Computed values

We ran r²SCAN+D3(BJ) on InGaS2 in P-6m2, no. 187 and found that its volume is 23.9 Å^3/atom. When a 2D sheet of PbO (on the lattice of SnO) is calculated with PBEsol, the electron affinity is 1.84 eV. When D03-ordered Fe3Al (at 12 GPa) is calculated with PBEsol, the a is 5.562 Å, the density is 7.507 g cm⁻³, the average nearest-neighbor distance ⟨d_NN⟩ is 2.409 Å and the minimum distance from Fe to any other atom is 2.409 Å. Experimentally, Fe3Al (DO3, Fm-3m) has a density of 6.72 g/cm³ (listed for Cr-containing Fe3Al (about 5% Cr, minor Mo, Nb, Zr, B)). Experimentally, Fe3Al (DO3, Fm-3m) at ambient pressure has a = 5.78 Å (quoted for 25-35 at.% Al). When HfSiGe2 in Pm, no. 6 is calculated with PET-OMat-S (machine-learned potential) (remark: doubtful), the bulk modulus B is 84 GPa. We ran PET-OMat-S (machine-learned potential) on Na2ZnBr4 in Pnma, no. 62 (+0.8% biaxial strain in the (001) plane) and found that its total energy per atom referenced to zero strain is 0.264 meV per atom and its ⟨σ_∥⟩ (tension positive) is 0.162 GPa. When Pt3ZnO6 in Cmmm, no. 65 is calculated with PBEsol (remark: doubtful), the m_e* is 1.40 m₀. When TaCu in R-3m is calculated with EAM (force field) (remark: without LO-TO splitting), the highest phonon wavenumber at q = 0 (without LO–TO splitting) is 237 cm^-1. We ran HSE06@PBE on MgZn2S3 in Pmn21, no. 31 (on the lattice of MgCd2S3) and found that its calculated E_g (direct) is 2.794 eV. When Si6GeSn5 in P3m1, no. 156 is calculated with PET-OMat-S+D3(BJ) (machine-learned potential), the bulk modulus B is 47 GPa. When TiGeSiO6 in P2, no. 3 (-3% biaxial strain in the (001) plane) is calculated with rigid-ion Morse (force field), the total energy per atom referenced to zero strain is 13.92 meV per atom and the ⟨σ_∥⟩ (tension positive) is -4.472 GPa. When HfSn2SiO8 in Pmmm, no. 47 (+2% biaxial strain in the (001) plane) is calculated with r2SCAN, the volume is 11.6 Å^3/atom. When LaYAl2O6 in R32, no. 155 (+2.4% uniaxial strain along [11-20]) is calculated with r²SCAN+D3(BJ), the volume is 10.6 Å^3/atom. When beta-Mg3As2 in P-3m1, no. 164 is calculated with PBEsol, the bulk modulus B is 57 GPa. When MgCdGa4O8 in F-43m, no. 216 (+2% uniaxial strain along [110], other dimensions held) is calculated with PBEsol, the calculated E_g (direct) is 2.126 eV. We ran WC on KBa2Bi3O9 in P-3m1, no. 164 and found that its ΔE_f is -1.63 eV/atom. We ran SevenNet-l3i5 (machine-learned potential) on Ti5AlSiC3 in R3m, no. 160 and found that its G_VRH is 87.21 GPa, its modulus of elasticity (Hill average) is 221.3 GPa, its C11 is 280.1 GPa, its C12 is 105.7 GPa, its C13 is 95.12 GPa and its C33 is 285.2 GPa. When Ga3AlN4 in R-3m is calculated with r2SCAN, the bulk modulus B is 253 GPa. When CaTiO3 in Amm2, no. 38 is calculated with PBE, the direction-averaged hole mass m_h (harmonic mean) is 1.320 m₀. We ran PBE on orthorhombic NiGe in Pnma, no. 62 (+1.5% biaxial strain in the (001) plane, other dimensions held) and found that its average nearest-neighbor distance ⟨d_NN⟩ is 2.370 Å, its minimum distance from Ge to its nearest neighbors is 2.370 Å and its distance from germanium to the furthest atom in its first coordination sphere is 2.538 Å. When Al4PAs3 in Pc, no. 7 is calculated with PBE+D3 (remark: doubtful: it includes the strain energy of another functional's geometry), the energy relative to the I-42m ordering is 0.882 meV per atom. We ran optB88-vdW on Sn4S5Se3 in P3m1, no. 156 (remark: doubtful: it includes the strain energy of another functional's geometry) and found that its ΔE_f is -0.22 eV/atom. We ran PBE on FePd2Pt in Fmmm (spins alternating (010) planes) and found that its density is 13.07 g cm⁻³ and its average nearest-neighbor distance ⟨d_NN⟩ is 2.719 Å. We ran rigid-ion Morse (force field) on GeSiO4 in Imm2 and found that its volume is 19.6 Å^3/atom. When AlBN2 in R3m, no. 160 (+2% biaxial strain in the (0001) plane, other dimensions held) is calculated with HSE06@PBE, the calculated E_g (direct) is 5.382 eV. We ran SevenNet-l3i5 (machine-learned potential) on Ta4CrC5 in R-3m, no. 166 and found that its ΔE_f is -0.46 eV/atom. When Li2SbNbO6 in R-3, no. 148 (+0.75% uniaxial strain along [0001]) is calculated with PBE, the frequency of the lowest Γ-point optical mode (negative values denote imaginary frequencies) is 142.3 cm^-1. We ran PET-MAD-S 1.6 (machine-learned potential) on SnBi2S2Te2 in I-4m2, no. 119 and found that its frequency of the lowest Γ-point optical mode (negative values denote imaginary frequencies) is -175.3 cm^-1. When GaAl2N3 in P63mc, no. 186 is calculated with MACE-MPA-0+D3(BJ) (machine-learned potential), the ΔE_f is -1.24 eV/atom. When Ga3Ni2 in P-3m1 is calculated with MACE-MPA-0 (machine-learned potential), the volume is 14.2 Å^3/atom. Experimentally, it has a volume of 13.89 Å³/atom (diffraction). We ran PBEsol on ZnCdGeSiO6 in R3, no. 146 (+2% uniaxial strain along [0001]) and found that its volume is 10.4 Å^3/atom. We ran PBE on Ba2TiSnO6 in P4/mmm, no. 123 (-2.4% biaxial strain in the (100) plane) (remark: doubtful) and found that its total energy per atom referenced to zero strain is 16.24 meV per atom. When cubic CsO4Cl (+3.6% biaxial strain in the (111) plane) is calculated with PBE, the a is 8.182 Å, the density is 2.828 g cm⁻³, the average nearest-neighbor distance ⟨d_NN⟩ is 1.789 Å, the minimum distance from Cs to its nearest neighbors is 3.402 Å, the distance from cesium to the furthest atom in its first coordination sphere is 3.505 Å and the out-of-plane strain ε_⊥ for the (111) orientation is -3.757 %. As measured, unstrained CsO4Cl (cubic KClO4 type, F-43m) has a = 7.97 Å (form stable above about 220 C). As measured, unstrained CsO4Cl (phase not stated) has a density of 3.327 g/cm³ (277 K, orthorhombic).